NiBr2 (No. 166), nanosheet, 2 layers by r²SCAN+rVV10 → computed bandgap 1.74 eV [measured: NiBr2 (R-3m): band gap = 3.4 eV (film, 1 layer, 6 K, constant-current STS)]
Al3P2As (No. 44) by DFT-r2SCAN → direction-averaged hole mass mh (harmonic mean) 0.329 m_e
Hf3TeSe2S3, nanosheet by HSEsol → electron affinity 4.91 eV
Bi, (11-20) film, about 12 Å thick, with Sn for the outermost Bi by DFT-HSE06 → computed bandgap 0.00 eV
ordered In0.5Ga0.5As (No. 156), In_As[0] (next to 3 Ga and 1 In), 36-atom cell by PBE+D4 (remark: doubtful) → total spin magnetic moment of the cell 0.221 μB, largest single-site spin moment (m_max) 0.073 μB
ThCr2Si2-type Rh2BaAs2, V_As[0], 25-atom cell by DFT-PBEsol → DOS within ~0.4 eV of EF 0.545 states/eV per atom
VW3 (Cmmm), (010) surface, 11.1 Å film by r²SCAN+SOC (remark: doubtful: it includes the strain energy of another functional's geometry) → surface energy 3.44 J/m²
Ba3Si6N4O9 (No. 143) by DFT-PBEsol → cell parameter a 7.266 Å, c lattice constant 6.779 Å
CdZn4S4Te (R3m) by DFT-PBEsol → computed bandgap 0.17 eV
BiAgRb2Br6 (No. 123) by DFT-r2SCAN (remark: doubtful) → DOS within ~0.4 eV of EF 0.092 states/eV per atom
ZrSiGeO6 (No. 3) by DFT-PBE → CBM effective mass 0.84 m_e
ordered WS1.5Se0.5 (No. 6) by HSE06@PBE → computed bandgap 1.48 eV
ReW3S6Se2 (No. 8), nanosheet, 1 layer by PBE+D3(BJ) (remark: doubtful) → work function Φ 4.03 eV
NbTaNa2S6 (No. 146) by MACE-MPA-0 (machine-learned potential) → heat of formation -0.89 eV per atom
GaN, (110)-oriented film, about 11 Å thick by PBE+D4 → VBM depth below vacuum 5.75 eV
GeSi4C4Sn (P3m1), B substituting for C (site 1 of 4), 1 in 12 by PET-OMat-S (machine-learned potential) → substitution energy E_sub 0.21 eV